DFT results

At the PBE level, O<sub>4</sub>SiTi(100) [Cmmm] (slab thickness = 9.4 Å) shows an ionization potential of 7.47 eV.
According to PBEsol, AlInN<sub>6</sub>Sc<sub>4</sub>(010) [C2/m] (slab thickness = 14.1 Å) has an ionization potential of 3.46 eV.
At the HSEsol level, B-O<sub>5</sub>Ta<sub>2</sub>(001) (slab thickness = 5.4 Å) shows an ionization potential of 8.62 eV.
According to PBE, MgTe<sub>2</sub>Zn(11-20) [P3m1] (slab thickness = 13.4 Å) has an ionization potential of 5.52 eV.
At the PBE+D4 level, the (010) surface of Ga3AlSb4 [Cm] (8.7 Å film) shows an ionization potential of 4.57 eV.
At the LDA level, CdMgSTe(11-20) [R3m] (slab thickness = 8.6 Å) shows an ionization potential of 5.86 eV.
At the r²SCAN+D3(BJ) level, zinc-blende BP(110) [F-43m] (slab thickness = 11.2 Å) shows an ionization potential of 5.74 eV.
According to LDA, the (11-20) surface of Ba2PCl [R-3m] (11.4 Å film) has an ionization potential of 3.20 eV.
According to PBE, a freestanding sheet of SSeZr has an ionization potential of 5.84 eV.
At the PBE+D3(BJ) level, a freestanding sheet of P<sub>2</sub>SiSn (remark: doubtful) shows an ionization potential of 5.48 eV.
According to PBE+D3, GaP(110) (slab thickness = 5.8 Å) has an ionization potential of 5.27 eV. Measurements on it find an ionisation energy of 6.01 eV ((110) face).
At the HSE06 level, P substituting for C in a sheet of C (1 in 32) shows an ionization potential of 4.95 eV.